Computed values

Task: estimate the DFT-HSE06 result for Sr$_2$LaCoO$_5$ in Pmma, No. 51.
Answer: computed energy band gap 2.57 eV

Task: estimate the r2SCAN+U result for BeMn$_2$F$_6$ in C2/c, No. 15.
Answer: computed energy band gap 4.59 eV

Q: What does DFT-HSE06 give for CaV$_2$O$_6$ in Pbcn, No. 60?
A: The computed energy band gap is 3.85 eV.

Task: estimate the HSE06+D3 result for PdTe15O31 in P1.
Answer: computed energy band gap 3.39 eV

Q: What does DFT-HSE06 give for MgB$_{12}$H$_{10}$ in Imma, No. 74?
A: The computed energy band gap is 5.35 eV.

Task: estimate the DFT-HSE06 result for LiAgAl2Te4 in I-4.
Answer: computed energy band gap 2.78 eV

Task: estimate the r2SCAN+rVV10 result for Ba3MgTe4 in P21/m.
Answer: computed energy band gap 1.76 eV

Task: estimate the DFT-r2SCAN result for AuGaSiO$_5$ in Pmma, No. 51.
Answer: computed energy band gap 1.70 eV

Task: estimate the DFT-r2SCAN result for RuSi3 in P1.
Answer: computed energy band gap 0.10 eV

Q: What does DFT-PBEsol give for Fe$_3$TiN$_4$ in I$\bar{4}$2m, No. 121?
A: The computed energy band gap is 0.00 eV.

Q: What does DFT-r2SCAN give for Sc5Ge2 in P4/mmm?
A: The computed energy band gap is 0.00 eV.

Task: estimate the DFT-r2SCAN result for 3R-AgRhO$_2$.
Answer: computed energy band gap 0.86 eV
When AgRhO2 (R-3m) is measured, the optical gap is 1.7 eV (the onset of absorption, at an unstated temperature, by diffuse reflectance, on a powder in KBr).